Calculated properties

Ge2Sb2S5 (P-3m1, trigonal) by rev-vdW-DF2 → lattice constant a 3.873 Å, lattice constant c 15.49 Å, density 4.531 g/cm³, mean distance to the nearest neighbour 2.691 Å, mean spacing of the layers 15.49 Å
Heusler InMnNi2 by DFT-PBE → lattice constant a 6.051 Å, density 8.610 g/cm³, mean distance to the nearest neighbour 2.620 Å, shortest distance between two atoms 2.620 Å [expt.: a = 6.071 Å (L2_1, X-ray diffraction)]
SnZrBa2O6 (P4/mmm, tetragonal), lutetium at the barium position (Lu_Ba), 1 in 6 by DFT-PBEsol → lattice constant a 4.168 Å, lattice constant c 8.360 Å, mean distance from the doped site to its 12 nearest neighbours 2.828 Å, change in volume per atom 1.306 %
WNbS3Se (P3m1, trigonal), under +2% of biaxial strain in the (0001) plane by PBE+D3(BJ) → lattice constant a 3.315 Å, lattice constant c 12.12 Å
NiCoSi2 (P2_1, monoclinic) by DFT-PBEsol → lattice constant a 4.413 Å, lattice constant b 4.421 Å, lattice constant c 4.423 Å, density 6.689 g/cm³, mean distance to the nearest neighbour 2.318 Å, β of the conventional cell 90.24 °
ordered In0.125Al0.875N (P3m1, trigonal), cadmium at the aluminum position (Cd_Al) (site 1 of 7), 3.57% Cd by DFT-PBEsol → lattice constant a 3.168 Å, lattice constant c 20.59 Å, mean distance from the doped site to its 4 nearest neighbours 2.156 Å, change in volume per atom 1.279 %
TiHfPb2O6 (R3m, rhombohedral) by DFT-PBEsol → lattice constant a 5.680 Å, lattice constant c 14.07 Å
SrCaZn4P4 (C2/m) by DFT (r2SCAN) → lattice constant a 15.60 Å, lattice constant b 4.049 Å, lattice constant c 7.007 Å, density 4.310 g/cm³, mean distance to the nearest neighbour 2.540 Å, β of the conventional cell 116.7 °
Sc3Y2N5 (I4/mmm, tetragonal), oxygen at the nitrogen position (O_N) (next to 6 Sc), 10% O by DFT-PBEsol → lattice constant a 3.287 Å, lattice constant c 23.05 Å, mean distance from the doped site to its 6 nearest neighbours 2.302 Å, change in volume per atom -0.631 %
TiZr4HfN6 (Cm, monoclinic) by DFT (r2SCAN) → lattice constant a 12.13 Å, lattice constant b 3.144 Å, lattice constant c 7.681 Å, β of the conventional cell 108.3 °
gallium monoarsenide (GaAs), antimony at the arsenic position (Sb_As), 1 in 16 by DFT-PBEsol → lattice constant a 5.691 Å, mean distance from the doped site to its 4 nearest neighbours 2.593 Å, change in volume per atom 1.509 %
Na2Li2Ba3SrH12 (P-4m2), Pb substituting for Li, 1 in 4 by DFT-PBE → lattice constant a 5.897 Å, lattice constant c 8.533 Å, mean distance from the doped site to its 6 nearest neighbours 2.284 Å, change in volume per atom 8.260 %
2H-molybdenum(IV) telluride (P6_3/mmc, hexagonal) by rev-vdW-DF2 → lattice constant a 3.549 Å, lattice constant c 14.10 Å, density 7.582 g/cm³, mean distance to the nearest neighbour 2.739 Å, mean spacing of the layers 7.050 Å [expt.: a = 3.521, c = 13.966 Å (2H, XRD), density = 7.7 g/cm³]
Si4Ge3C (R3m, rhombohedral), under +3% of biaxial strain in the (111) plane by DFT-PBEsol → lattice constant a 7.624 Å, lattice constant c 8.983 Å
CdZnO2 (P3m1), In substituting for Zn, 1 in 9 by DFT-PBEsol → lattice constant a 3.392 Å, lattice constant c 5.650 Å, mean distance from the doped site to its 4 nearest neighbours 2.100 Å, change in volume per atom 1.958 %
KRb3H2F2 (I4/mmm, tetragonal) by DFT (r2SCAN) → lattice constant a 5.703 Å, lattice constant c 11.38 Å
Ni3CoGe2Si2 (Pm, monoclinic) by DFT-PBE → lattice constant a 5.251 Å, lattice constant b 3.366 Å, lattice constant c 5.835 Å, density 7.028 g/cm³, mean distance to the nearest neighbour 2.310 Å, β of the conventional cell 90.18 °
NaSbSe2 (R-3m), Br substituting for Se, 1 in 32 by DFT (r2SCAN) → lattice constant a 4.153 Å, lattice constant c 20.98 Å, mean distance from the doped site to its 6 nearest neighbours 3.077 Å, change in volume per atom 1.050 %
zirconium disilicide (ZrSi2) (Fddd, orthorhombic) by DFT-PBE → lattice constant a 5.109 Å, lattice constant b 8.678 Å, lattice constant c 9.006 Å
PtPdTe4 (P21/c) by DFT (r2SCAN) → lattice constant a 6.677 Å, lattice constant b 6.667 Å, lattice constant c 6.639 Å
BST 50/50 (BaSrTi2O6) (Fm-3m, cubic) by DFT-PBEsol → lattice constant a 7.876 Å, density 5.665 g/cm³, mean distance to the nearest neighbour 2.132 Å, mean distance from Ti to its 6 nearest neighbours 1.969 Å
AlInCu2O4 (P-6m2, hexagonal), nitrogen at the oxygen position (N_O) (site 4 of 4), 4.17% N by DFT-PBEsol → lattice constant a 3.075 Å, lattice constant c 23.06 Å, mean distance from the doped site to its 4 nearest neighbours 1.923 Å, change in volume per atom 0.322 %
Ag4SrAsSb (R3m, rhombohedral) by DFT-PBEsol → lattice constant a 4.599 Å, lattice constant c 24.47 Å
TaPb2ScO6 (Amm2, orthorhombic), antimony at the lead position (Sb_Pb), 1 in 6 by DFT-PBE → lattice constant a 8.356 Å, lattice constant b 5.814 Å, lattice constant c 5.822 Å, mean distance from the doped site to its 3 nearest neighbours 2.045 Å, change in volume per atom -0.531 %